DFT results

Crystal & Symmetry & experiment & Functional & Atomic volume [Å3/atom] \\
\hline
SrMgGe & Pnma & - & DFT (r2SCAN) & 26 \\
Ir$_{2}$Cd$_{3}$ & P4$_{1}$32 & - & DFT (r2SCAN) & 18 \\
Pr$_{3}$AsO$_{6}$ & Cmc2$_{1}$ & - & DFT (r2SCAN) & 16 \\
FeGa$_{2}$S$_{4}$ (iron thiogallate) & I$\bar{4}$ & FeGa2S4 (P-3m1): volume 19.91 Å³/atom (diffraction) & DFT (r2SCAN) & 21 \\
Dy4Cu6S9 & P-3m1 & - & DFT (r2SCAN) & 19 \\
Bi$_{2}$HfO$_{4}$S & P4/mmm & - & DFT (r2SCAN) & 15 \\
MnRuIrSn & P4$_{2}$/mmc & - & DFT (r2SCAN) & 15 \\
IrO$_{3}$ (iridium trioxide) & Im$\bar{3}$ & - & DFT (r2SCAN) & 16 \\
Hf$_{2}$TeSe$_{3}$ & C2/m & - & r²SCAN+rVV10 & 27 \\
Ir$_{3}$In$_{6}$Te & Fmm2 & - & DFT (r2SCAN) & 21 \\
Sr3Ge2Sb4 & P21/c & - & DFT (r2SCAN) & 33 \\
SrPt2Si & P63/mmc & - & DFT (r2SCAN) & 21 \\